{"formula": "CaMn₂O₅", "sg": "Cmcm", "xc": "r2SCAN+U", "theoretical density [g/cc]": 4.51, "decomposition energy ΔEd (compound minus competing phases) [meV per atom]": 78}
{"formula": "ZnSiO3", "sg": "Cmme", "xc": "r²SCAN", "calculated direct band gap [eV]": 4.52}
{"formula": "Co₂Ni₇H", "sg": "P3̄1m", "xc": "r²SCAN", "mean atomic volume [Å³ per atom]": 9.7}
{"formula": "ScNi₃Rh₃B₃", "sg": "P6₃mc", "xc": "r²SCAN", "total magnetic moment per atom [μB per atom]": 0.00}
{"formula": "Cs₂CuMnF₆", "sg": "I4/mmm", "case": "element: Cu", "xc": "r2SCAN+U+V (U and V by linear response)", "maximum local magnetic moment (r2SCAN+U+V) [μ_B]": 4.13}
{"formula": "RaBa₂TiS₅", "sg": "I4/mcm", "xc": "r2SCAN+rVV10", "mean atomic volume [Å³ per atom]": 27.9}
{"formula": "GePO₂F₅", "sg": "C2", "xc": "an optimally tuned hybrid (PBE-based, with a spin-orbit correction)", "calculated smallest vertical gap minus fundamental gap at the optimally tuned hybrid level [eV]": 0.01}
{"formula": "LiBr·H2O", "sg": "Pmma", "experimental value": "LiH2BrO (Cmcm): formation enthalpy = -662.4 kJ/mol (powder, 298.15 K, National Bureau of Standards evaluation of thermochemical measurements)", "xc": "PBE", "ΔEf [eV atom⁻¹]": -1.26}
{"formula": "Ca₂As", "sg": "I4/mmm", "xc": "PBE", "total magnetic moment per atom [μB per atom]": 0.00}
{"formula": "Sc₂RuSi₂", "sg": "C2/m", "xc": "r²SCAN", "theoretical density [g/cc]": 4.79, "decomposition energy ΔEd (compound minus competing phases) [meV per atom]": 2, "cohesion energy [eV atom⁻¹]": 5.67, "D(EF) [per eV per atom]": 0.55}
{"formula": "MnCuSb", "sg": "F-43m", "xc": "PBE", "theoretical density [g/cc]": 7.06, "decomposition energy ΔEd (compound minus competing phases) [meV per atom]": 115, "cohesion energy [eV atom⁻¹]": 3.26, "D(EF) [per eV per atom]": 0.16}
{"formula": "Pb3IF5", "sg": "P4/n", "xc": "PBE", "ΔEf [eV atom⁻¹]": -2.04}